Computed values

* Al1 In1 S3 in #167: GGA-PBE computed bandgap 1.06 eV
* Mn2SeTe in C222, +2% uniaxial strain along [001]: r²SCAN largest local magnetic moment (spin contribution) 4.241 μB
* NaTi3Se6 in P-3m1: PBE+D3(BJ) mean atomic volume 20.4 Å^3/atom
* In3P2Sb in P3m1: GGA-PBE frequency of the lowest Γ-point optical mode (negative values denote imaginary frequencies) 30.06 1/cm
* ordered In0.5Ga0.5Sb in #1, Cm-ordered, unlike-pair fraction 58%: LDA mean atomic volume 31.0 Å^3/atom
* Mo2 S7 Se1 W2 in #6, -2.4% (001) biaxial strain, out-of-plane dimension fixed: HSE06@PBE computed Eg (direct) 1.753 eV
* BaCd4La in F-43m, +1.5% uniaxial strain along [001]: GGA-PBE average DOS within approximately ±0.2 eV of the Fermi level 0.695 states/eV per atom
* rutile MgF2 in P42/mnm, at 5 GPa: GGA-PBEsol mean atomic volume 10.4 Å^3/atom; vs experiment: MgF2 (P42/mnm) at ambient pressure: volume 10.87 Å³/atom (diffraction)